With TASK, we obtain for GaAlP$_2$ (P$\bar{4}$m2, #115) (-0.5% biaxial strain in the (001) plane) a directional harmonic mean hole mass ⟨1/m$_h$*⟩⁻¹ of 0.313 m0.
Calculations on W$_3$MoS$_8$ (Imm2, #44) (-2% biaxial strain in the (010) plane) with PBE+D3(BJ) (remark: doubtful) yield a conduction-band effective mass of 0.47 m0.
With DFT-PBEsol, we obtain for VWN2 (Amm2) (+1.5% uniaxial strain along [001]) a lattice constant a of 2.795 Å, a lattice parameter b of 5.458 Å, a c-axis lattice parameter of 9.825 Å, a crystal density of 11.64 g cm⁻³, an average nearest-neighbour interatomic distance of 2.108 Å and a shortest N–neighbor distance in the first coordination shell of 2.101 Å.
Calculations on SnGeSiO$_6$ (P2, #3) with CHGNet 0.3.0 (machine-learned potential) (remark: without LO-TO splitting) yield a highest-frequency Γ mode without LO–TO splitting of 1000 cm-1.
Calculations on Ta2NbSi6 (C222) (-1% biaxial strain in the (001) plane) with DFT (LDA) (remark: doubtful: it includes the strain energy of another functional's geometry) yield an energy relative to the unstrained structure of -6.829 meV per atom.
Calculations on MgHgTe$_2$ (Imma, #74) with PET-MAD-S 1.6 (machine-learned potential) yield a formation enthalpy of -0.5 eV atom⁻¹.
With PET-OMAD-S (machine-learned potential), we obtain for MoAl$_2$ (I4$_1$/amd, #141) (+1% biaxial strain in the (001) plane) a cell volume per atom of 15 A^3/atom.
Calculations on TaMnNiAl (F$\bar{4}$3m, #216) with PET-OMat-S (machine-learned potential) yield a formation enthalpy of -0.3 eV atom⁻¹.
Calculations on anatase TiO$_2$ (+0.75% biaxial strain in the (001) plane) with DFT-PBEsol yield a cell volume per atom of 11 A^3/atom. As measured, unstrained TiO2 (I41/amd) has a volume of 11.35 Å³/atom (298 K, diffraction).
With revPBE, we obtain for CaSrTi$_2$O$_6$ (Amm2, #38) a formation enthalpy of -3.1 eV atom⁻¹.
Calculations on chalcopyrite ZnSnSb$_2$ (at 4 GPa) with SCAN yield a calculated minimum direct band gap of 0.166 eV. Measurements on ZnSnSb2 (I-42d) at ambient pressure find a band gap of 0.4 eV.
Calculations on GeSi$_5$C$_5$Sn (R3, #146) (-2% biaxial strain in the (0001) plane) with DFT-PBEsol yield a cell volume per atom of 12 A^3/atom.